Calculated properties

We ran DFT-PBEsol on a film with its surfaces parallel to the (100) planes of HfO$_2$ (about 9 Å thick, with zirconium in place of the outermost hafnium) and found that its calculated band gap is 3.0 eV.

When Hf$_4$SiGe$_3$O$_{16}$ (P-43m) is calculated with DFT-PBE, the formation energy is -2.6 eV atom⁻¹.

When InAlS$_3$ (R32) is calculated with DFT-PBEsol, the harmonic mean of the directional hole effective masses is 0.654 m0.

When TaWN2 (P3m1) is calculated with DFT-PBEsol, the lattice parameter a is 3.031 Å, the lattice parameter c is 6.164 Å, the mass density is 13.30 g/cc, the mean NN distance is 1.965 Å and the shortest nearest-neighbor distance is 1.950 Å.

We ran Stillinger-Weber (force field) on a wurtzite CdTe(10-10) slab (film 16.2 angstroms in thickness) and found that its γ$_{surf}$ is 0.5 J/m².

When TiSn$_3$O$_8$ (P3m1) is calculated with optB88-vdW, the electron effective mass is 0.47 m0.

We ran PET-OMat-S+D3(BJ) (machine-learned potential) on a sheet of InSb3Se2Te4 (Pm) (1 layer) and found that its formation energy is -0.1 eV atom⁻¹.

When a CsCl-type NiMn(110) slab (film 8.1 angstroms in thickness) is calculated with DFT-PBEsol, the work function φ is 4.7 eV.

When Cl substituting for S (next to 1 Nb and 2 W) in a sheet of NbW2S6 (1 in 30) is calculated with DFT (r2SCAN), the substitution energy is -0.3 eV.

We ran DFT (LDA) on a TlSe-type InTe(101) slab (film 8.3 angstroms in thickness) and found that its ionization energy is 4.6 eV.

We ran PBE+D3(BJ) on a two-dimensional (2D) nanosheet of ordered Bi$_2$Se$_{0.5}$Te$_{2.5}$ (Pm) (2-layer stack) (remark: doubtful) and found that its EA is 4.7 eV.

We ran DFT-PBE on a 2H-AuAlO$_2$(10-10) slab (film 5.1 angstroms in thickness) and found that its ionization energy is 4.8 eV.

We ran PET-OMAD-S+D3(BJ) (machine-learned potential) on an ordered In$_{0.5}$Ga$_{0.5}$N(11-20) slab (P3m1) (film 8.5 angstroms in thickness) and found that its γ$_{surf}$ is 1.8 J/m².

When ZrMoN$_2$ (P-6m2) is calculated with PET-MAD-S 1.6 (machine-learned potential), the volume per atom is 11 Å3/atom.

When V$_{\mathrm{O}}^{0}$ in quartz (SiO$_2$) (P3$_1$21) (27 atoms per supercell) is calculated with DFT-PBEsol, the calculated width of the largest electronic gap close to E$_F$ is 5.439 eV and the calculated HOMO-LUMO gap is 5.439 eV. Experimentally, undoped SiO2 (hexagonal, P3121) has a band gap of 8.9 eV (direct).

When HfGeO$_4$ (Fmmm) is calculated with DFT-PBEsol (remark: doubtful), the harmonic mean of the directional hole effective masses is 2.165 m0.

We ran PBE+D3 on the (110) surface of CsCl-type RbBr (Pm-3m) (11.5 Å film) (remark: doubtful: it includes the strain energy of another functional's geometry) and found that its γ$_{surf}$ is 0.3 J/m².

When Li2HfVO4 (P4/mmm) is calculated with DFT (r2SCAN), the density of states N(E) averaged over approximately E$_F$ ± 0.4 eV is 0.180 states/eV per atom, the spin polarisation of the electronic states near the Fermi level is 52.77 % and the largest atomic spin magnetic moment is 2.179 μ_B.

We ran PBE+D3(BJ) on a 2H-GaAs(10-10) slab (film 10.4 angstroms in thickness) (remark: doubtful: it includes the strain energy of another functional's geometry) and found that its γ$_{surf}$ is 0.7 J/m². When GaAs (F-43m) is measured, the surface energy is 0.73 J/m² (single crystal, (110) face, indentation bend fracture).

When Pb5Se4Te (R-3m) is calculated with DFT (LDA) (remark: doubtful: the gap is so narrow that the bands may be inverted), the harmonic mean of the directional hole effective masses is 0.087 m0.

We ran SCAN on Nb$_2$SeS$_3$Br$_4$ (Cm) and found that its electron effective mass is 1.30 m0.

When Cr$_{\mathrm{Nb}}$ in NbP (P-6m2) (25% Cr doping, +1.5% biaxial strain in the (0001) plane) is calculated with DFT-PBEsol, the density of states N(E) averaged over approximately E$_F$ ± 0.4 eV is 0.430 states/eV per atom.

We ran DFT-PBE on Rb3Mn2Cl7 (I4/mmm) and found that its lattice parameter a is 5.097 Å and its lattice parameter c is 26.36 Å. Experiment gives it a = 5.05, c = 26.14 Å (diffraction).

We ran DFT-PBEsol on a PtZnSn$_2$(10-10) slab (P-3m1) (film 3.8 angstroms in thickness) (remark: doubtful: it includes the strain energy of another functional's geometry) and found that its γ$_{surf}$ is 0.8 J/m².

When a B20 NiSi(001) slab (P2$_1$3) (film 8.9 angstroms in thickness) is calculated with DFT-PBEsol, the mean NN distance is 2.309 Å, the vertical distance between the film's topmost and bottommost nuclei is 7.636 Å and the shortest nearest-neighbor distance is 2.255 Å.

When a chalcopyrite GaP$_{0.5}$As$_{0.5}$(110) slab (film 5.9 angstroms in thickness) is calculated with DFT-PBEsol, the calculated band gap is 0.2 eV. As measured, bulk GaP0.5As0.5 (alloy, F-43m) has a band gap of 2.0 eV (300 K).

We ran DFT (r2SCAN) on a neutral Ti vacancy (7-fold site) in Ag2Ti2SiGe (Pmn21) (24-atom cell) and found that its density of states N(E) averaged over approximately E$_F$ ± 0.4 eV is 0.629 states/eV per atom.

We ran PW91 on a NbV(010) slab (Cmmm) (film 18.6 angstroms in thickness) (remark: doubtful: it includes the strain energy of another functional's geometry) and found that its γ$_{surf}$ is 2.0 J/m².

We ran PBE+D3(BJ) on WSnS$_4$ (Pmma) and found that its density of states N(E) averaged over approximately E$_F$ ± 0.4 eV is 0.321 states/eV per atom.

We ran PET-OMAD-S (machine-learned potential) on SnGe2S2Te (P3m1) and found that its volume per atom is 23 Å3/atom.

When AlGaCuO4 (Cm) is calculated with DFT-PBE (remark: doubtful), the density of states N(E) averaged over approximately E$_F$ ± 0.4 eV is 0.368 states/eV per atom.

When a Fe$_2$CoNi(110) slab (Pmmm) (film 6.2 angstroms in thickness) is calculated with DFT-PBE, the density of states N(E) averaged over approximately E$_F$ ± 0.2 eV is 0.938 states/eV per atom, the spin polarisation of the electronic states near the Fermi level is -70.84 % and the largest atomic spin magnetic moment is 2.860 μ_B.